[r2SCAN] monoclinic Ca2ScOsO6 in P21/c: mean atomic volume = 12 Å3/atom
[r2SCAN] triclinic Cu2Zr2O5 in P-1: mean atomic volume = 14 Å3/atom
[r2SCAN] monoclinic BaMnSbSe4 in P21/c: mean atomic volume = 29 Å3/atom
[r2SCAN] FeInO3 in R32: mean atomic volume = 11 Å3/atom; vs measured: FeInO3 (P63/mmc): volume = 11.67 Å³/atom (296 K, diffraction)
[HSE06+D3] trigonal MnGeTeO6 in P-31c: mean atomic volume = 11 Å3/atom
[r²SCAN+rVV10] GaNbWS5 in Pm: mean atomic volume = 20 Å3/atom
[r2SCAN] AlIrO3 in R3c: mean atomic volume = 10 Å3/atom
[r²SCAN+rVV10] monoclinic GdBi3O6 in C2/c: mean atomic volume = 17 Å3/atom